Computed values

## Fe3Pt (space group P2/m)
WC results
net magnetization: 2.10 Bohr magnetons per atom
experiment: Fe0.75Pt0.25 (Pm-3m): saturation moment per atom = 2.15 μB

## MgGe₂ (space group I4/mmm, no. 139)
LDA (VWN) results
remark: doubtful: it includes the strain energy of another functional's geometry
relative total energy (R3̄m phase taken as zero): 103.0 meV per atom

## Ti4Mo (space group I4/m), +0.5% uniaxial strain along [100]
EAM (force field) results
volume: 17.3 Å³/atom

## germanium disulfide (space group I4̄2d, no. 122), (100)-plane biaxial strain: +1%
PBEsol results
E_strain: 0.452 meV per atom
average of the two in-plane principal stresses (tension taken as positive): 0.563 GPa